Sb2Te3 (R-3c), -1% uniaxial strain along [1-100] | r2SCAN | a: 7.741 Å | c lattice constant: 21.80 Å | mass density: 5.330 g cm⁻³ | average nearest-neighbor distance ⟨dNN⟩: 2.875 Å | maximum distance from Sb to its first-shell neighbors: 3.507 Å | average lateral strain: 4.275 %; vs measured: unstrained Sb2Te3 (trigonal, R-3m): density 6.47 g/cm³
Ag2CoSnS4 (I-42m) | HSE06 (remark: doubtful: it includes the strain energy of another functional's geometry) | formation energy: -0.5 eV atom⁻¹
Fe5Co2Pd (I-4m2), +0.5% biaxial strain in the (001) plane | PBEsol | net magnetic moment μ: 2.1 μB/atom
ScAl6BP8 (P3m1) | PBEsol | atomic volume: 20 Å³/atom
α-Si3N4 (P31c), +5.4% shear strain between [0001] and [11-20] | r2SCAN | calculated minimum direct energy gap: 5.224 eV; vs measured: unstrained Si3N4 (P31c): optical gap 5.6 eV (powder, diffuse reflectance edge)
CrTl (Fd-3m) | mBEEF | formation energy: 0.4 eV atom⁻¹
Ni2Ag2In5Bi (P3m1), -3% biaxial strain in the (0001) plane | HSE06 | calculated band-gap energy: 0.0 eV
HgPbF6 (R-3) | HSE06 (remark: doubtful: it relaxed to a cell whose proportions differ from the given one's by over 8%) | atomic volume: 18 Å³/atom
TaO (I-4m2) | PBEsol | mean density of states in a window of roughly ±0.4 eV centred on EF: 0.606 states/eV per atom
TiSn3S4Se4 (Pm), +3% uniaxial strain along [010], other dimensions held | HSE06 | calculated band-gap energy: 0.5 eV
sodium phosphide (Pm-3m) | HISS | atomic volume: 41 Å³/atom; vs measured: Na3P (P63/mmc): volume 23.32 Å³/atom (165 K, diffraction)
Ni3Ir4 (I4/mmm) | r2SCAN | mean density of states in a window of roughly ±0.2 eV centred on EF: 1.180 states/eV per atom
Ti7Sn (I4/mmm), on the lattice of V7Sn | MACE-MPA-0 (machine-learned potential) | second-order elastic constant C44: 69.19 GPa | Poisson's ratio (Voigt–Reuss–Hill average): 0.400 | longitudinal wave velocity of the polycrystalline aggregate: 6.672 km s⁻¹ | transverse sound velocity vt of the polycrystalline aggregate: 2.724 km s⁻¹ | θD from the mean sound velocity: 378.5 K
ordered Mg0.5Zn0.5S0.75Te0.25 (R3m) | PBEsol | atomic volume: 23 Å³/atom
YSn3N4 (P63/mmc) | HSE06 | mean density of states in a window of roughly ±0.4 eV centred on EF: 0.066 states/eV per atom
TaCo3 (P63/mmc) | r2SCAN | B0: 274 GPa
Cs2TaBr6 (Fm-3m) | PET-MAD-S 1.6 (machine-learned potential) | atomic volume: 35 Å³/atom
YbNi2Ge2 (I4/mmm), +3% uniaxial strain along [001], other dimensions held | WC | mean density of states in a window of roughly ±0.2 eV centred on EF: 1.525 states/eV per atom
Y2PtZn (P4/mmm) | SevenNet-l3i5 (machine-learned potential) | GH: 22.27 GPa | E_Hill: 61.31 GPa | second-order elastic constant C11: 115.0 GPa | second-order elastic constant C12: 71.42 GPa | second-order elastic constant C13: 68.42 GPa | second-order elastic constant C33: 100.2 GPa
Cu4ZnHgSn2Se4Te4 (Amm2) | PBEsol | mean density of states in a window of roughly ±0.4 eV centred on EF: 0.187 states/eV per atom
RuAu5 (C2/m) | PET-OMat-S (machine-learned potential) | formation energy: 0.2 eV atom⁻¹
ZrMg2Ga (I4/mmm) | OFR2 | mean density of states in a window of roughly ±0.2 eV centred on EF: 0.954 states/eV per atom | average Fermi velocity: 3.208 10⁵ m/s
RbMgCuTe2 (I-4m2), +2% uniaxial strain along [110] | HSE06 | atomic volume: 31 Å³/atom
K3Ca2F7 (I4/mmm) | PET-MAD-S 1.6 (machine-learned potential) | second-order elastic constant C44: 16.76 GPa | Poisson's ratio (Voigt–Reuss–Hill average): 0.273 | longitudinal wave velocity of the polycrystalline aggregate: 5.585 km s⁻¹ | transverse sound velocity vt of the polycrystalline aggregate: 3.120 km s⁻¹ | θD from the mean sound velocity: 396.1 K
Co3Ir2Si5 (C2/m), -0.8% uniaxial strain along [100] | r2SCAN | atomic volume: 12 Å³/atom
SiSb4Se7 (P-3m1) | rev-vdW-DF2 | B0: 40 GPa
PtAgCuAl (Pmmm), +1.6% biaxial strain in the (001) plane | r2SCAN | mean density of states in a window of roughly ±0.2 eV centred on EF: 0.346 states/eV per atom | average Fermi velocity: 7.665 10⁵ m/s | strain energy: 5.090 meV/atom | average in-plane stress (tensile positive): 3.476 GPa
Ca3GeO5 (P-43m) | rigid-ion Morse (force field) | atomic volume: 15 Å³/atom
ZrNb3C2P2 (P3m1) | HSE06 | calculated band-gap energy: 0.0 eV
IrSn (P21/c) | HSE06 (remark: doubtful: it includes the strain energy of another functional's geometry) | formation energy: -0.2 eV atom⁻¹
Sc4SiPS2 (F222) | PBEsol | mean density of states in a window of roughly ±0.4 eV centred on EF: 0.262 states/eV per atom
tetragonal barium tungstate, started as C2/c | r2SCAN (remark: doubtful: a label or description may not fit the structure that was computed) | B0: 64 GPa; vs measured: bulk modulus 57 GPa